Formula; Space group; System; measured; Method; Remark; Calculated band-gap energy [eV]
CaSn2Te3; P-3m1; -; -; HSE06; -; 0.96
InBr (indium(I) bromide); No. 63; -; band gap = 2.13 eV (an indirect exciton gap, at 2 K, by wavelength-modulated absorption, on a single crystal); HSE06+D3; -; 1.23
Sr2BeSb2; P42/mcm; -; -; r2SCANh; -; 0.62
CaCs2At2I2; No. 139; -; -; HSE06; -; 4.27
LaCrO4 (lanthanum chromate(V)); No. 88; -; -; r2SCAN+U; -; 0.31
TaHfN3; No. 161; -; -; HSE06; -; 2.76
InCd2CuS4; No. 121; -; -; HSE06; -; 1.47
VGe2 (vanadium digermanide); No. 180; -; -; HSE06; -; 0.00
PbBi7PdGa15O36; P1; -; -; r2SCANh; -; 2.64
TcMg16Sb7N24; No. 6; no spin; -; r2SCANh; -; 1.09
MgPH; Pnma; -; -; HSE06; -; 3.14
Cu2LuDyO4; No. 10; -; -; HSE06; 4f levels left out; 3.83
Tl8Ge5O14; R-3c; -; -; HSE06; -; 3.01
LiSiO4H3; No. 7; -; -; HSE06; -; 7.00
GaCa3NaAs2Te2; No. 14; -; -; r2SCAN+rVV10; -; 1.53
Lu4Na2Si8PN17; No. 8; -; -; DD-r2SCANH with spin-orbit coupling; -; 4.52